{"formula": "lithium niobate-type magnesium metatitanate", "experiment": "MgTiO3 (R-3): static permittivity = 16 (ceramic, at 1 MHz)", "xc": "DFT-r2SCAN", "static permittivity": 22}
{"formula": "Ca2SiGe3O10", "sg": "P-1", "xc": "DFT-r2SCAN", "static permittivity": 11}
{"formula": "Sc₂S₂O₆ClF", "sg": "No. 6", "xc": "DFT-r2SCAN", "static permittivity": 8}
{"formula": "K₃Na₆As₂P", "sg": "No. 71", "xc": "DFT-PBEsol", "remark": "doubtful", "static permittivity": 19}
{"formula": "Sr₂SnO₂SeS", "sg": "No. 8", "case": "(100) in-plane biaxial strain of +1%", "xc": "DFT-PBEsol", "static permittivity": 19}
{"formula": "CsSiH2", "sg": "C2", "xc": "DFT-r2SCAN", "static permittivity": 5}
{"formula": "zinc silicon nitride", "sg": "No. 160", "xc": "DFT-r2SCAN", "remark": "doubtful", "static permittivity": 10}
{"formula": "mercuric molybdate", "sg": "No. 15", "case": "(100) in-plane biaxial strain of -1.2%", "xc": "DFT-PBEsol", "static permittivity": 13}
{"formula": "BaMgS₂O₈", "sg": "No. 148", "xc": "DFT-r2SCAN", "static permittivity": 7}
{"formula": "cadmium carbodiimide", "sg": "No. 166", "xc": "r²SCAN+D3(BJ)-ATM", "static permittivity": 11}
{"formula": "CsIrTe2", "sg": "R-3m", "case": "+1.5% uniaxial strain along [0001]", "xc": "r²SCAN+D3(BJ)-ATM", "remark": "doubtful", "static permittivity": 13}
{"formula": "zinc-blende aluminium antimonide", "case": "(110) in-plane biaxial strain of -1.5%", "experiment": "unstrained AlSb (F-43m): static permittivity = 12.04", "xc": "DFT-PBEsol", "static permittivity": 13}
{"formula": "CsNaPH", "sg": "No. 156", "case": "at 3 GPa", "xc": "DFT-r2SCAN", "static permittivity": 8}
{"formula": "Cs₂AgAs (cesium silver arsenide)", "sg": "No. 63", "xc": "DFT-PBEsol", "remark": "doubtful", "static permittivity": 13}
{"formula": "pyrochlore-type scandium pyrosilicate", "case": "ε_biax = -3% in the (111) plane, all other strains zero", "xc": "DFT-PBEsol", "static permittivity": 18}
{"formula": "SnGeSe4", "sg": "P-42c", "xc": "DFT-r2SCAN", "remark": "doubtful", "static permittivity": 10}